Computed values

Calculations on rhombohedral WNb₂TaO₆ (No. 146) with PBEsol yield a calculated energy band gap of 0.00 eV.
With HSE06+D3(BJ), we obtain for GeS2 (P42/nmc) a calculated energy band gap of 2.36 eV. In experiments on GeS2 (amorphous), the optical gap is 3.15 eV.
Calculations on CsKRb2Mg4P4 (I4mm) (+1% biaxial strain in the (100) plane) with TASK yield a calculated energy band gap of 3.35 eV.
Calculations on triclinic HgAg₂Cl₃I (No. 1) with PBEsol+D3 yield a calculated energy band gap of 1.30 eV.
Calculations on AgGa2AsSe2 (I-4m2) with HSE06 yield a calculated energy band gap of 0.89 eV.
Calculations on Sn2Ge3S2Te3 (Cm) with PBEsol yield a calculated energy band gap of 0.30 eV.
With PBEsol, we obtain for Ba3Ti2S7 (I4/mmm) a calculated energy band gap of 0.00 eV.
Calculations on orthorhombic Sc₂CsF₇ (No. 65) with DD-RSH-CAM yield a calculated energy band gap of 12.12 eV.
With sX-LDA, we obtain for rhombohedral Sn₃Mg₅Se₈ (No. 166) a calculated energy band gap of 0.43 eV.
Calculations on rhombohedral ordered Ti₀.₂Hf₀.₈ (No. 166) with PBEsol yield a calculated energy band gap of 0.00 eV.
Calculations on trigonal Mg₅CaP₄ (No. 164) with HSEsol yield a calculated energy band gap of 1.89 eV.
With SOGGA, we obtain for WC-type TaN a calculated energy band gap of 0.00 eV. In the lab, TaN (ε, hexagonal, P-62m) shows a band gap of 0 eV (a metal, no gap).
Calculations on ScCuS2 (P-421m) with HSE06 yield a calculated energy band gap of 1.80 eV. As measured, ScCuS2 (P3m1) has a band gap of 2.05 eV (powder, diffuse reflection spectroscopy).
With r²SCAN, we obtain for trigonal AlMo₂TiN₄ (No. 156) a calculated energy band gap of 0.00 eV.
Calculations on tetragonal ordered Mg₀.₂₅Hg₀.₂₅Zn₀.₅Te (No. 121) with B1WC yield a calculated energy band gap of 1.72 eV.
With r²SCAN0, we obtain for tetragonal ordered MgS₀.₂₅Se₀.₅Te₀.₂₅ (No. 115) (+1.6% uniaxial deformation along [110], cell otherwise fixed) a calculated energy band gap of 3.75 eV.
Calculations on LuHfZr2 (Cmmm) (on the lattice of ScHfZr2) with OFR2 yield a calculated energy band gap of 0.00 eV.
Calculations on tetragonal PbGe₃ (No. 122) with r²SCAN yield a calculated energy band gap of 0.00 eV.
With LDA, we obtain for tetragonal GaMgP (No. 129) a calculated energy band gap of 0.00 eV.
With HSE06, we obtain for tetragonal InScAg₂S₄ (No. 82) a calculated energy band gap of 2.64 eV.
With HSE12s, we obtain for inverse perovskite SnLa₃N a calculated energy band gap of 0.00 eV.
With HSE06, we obtain for rhombohedral ScInSeTe₂ (No. 166) (constrained to the BiScSeTe₂ lattice) a calculated energy band gap of 0.78 eV.
Calculations on LiTiRhSn (F-43m) with DSH yield a calculated energy band gap of 1.30 eV.
Calculations on tetragonal Ni₂LuB₂C (No. 139) (+1.5% [001] uniaxial strain) with PBEsol yield a calculated energy band gap of 0.00 eV. As measured, unstrained Ni2LuB2C (I4/mmm) has a band gap of 0 eV (a metal, no gap).
Calculations on rhombohedral MoS₂ (No. 160) (constrained to the MoSe₂ lattice) with evGW0@r²SCAN yield a calculated energy band gap of 1.03 eV.
With vdW-DF-cx, we obtain for monoclinic Ga₄NP₂As (No. 8) ((001) in-plane biaxial strain of +2.4%, no out-of-plane cell relaxation) a calculated energy band gap of 0.00 eV.
With HSE06, we obtain for rhombohedral ScCaSe₂ (No. 166) (constrained to the CaYSe₂ lattice) a calculated energy band gap of 0.00 eV.
With HSE06, we obtain for trigonal MoTa₃Hf₂C₆ (No. 164) a calculated energy band gap of 0.00 eV.
Calculations on ZrTaZn4 (F-43m) with HSE12s yield a calculated energy band gap of 0.00 eV.
With HSEsol, we obtain for wurtzite ZnSe (+1% [1-100] uniaxial strain) a calculated energy band gap of 2.28 eV. Experimentally, unstrained ZnSe (wurtzite, P63mc) has a band gap of 2.8 eV (0 K, direct).
Calculations on marcasite-type RuAs₂ (No. 58) (+3% [001] uniaxial strain) with PBE0 (remark: doubtful: the k-points may have missed a band edge, or a crossing of bands) yield a calculated energy band gap of 1.73 eV. In the lab, unstrained RuAs2 (Pnnm) shows an optical gap of 0.8 eV (300 K, direct, approximate).
With r²SCAN, we obtain for tetragonal CoSi₂ (No. 140) a calculated energy band gap of 0.00 eV.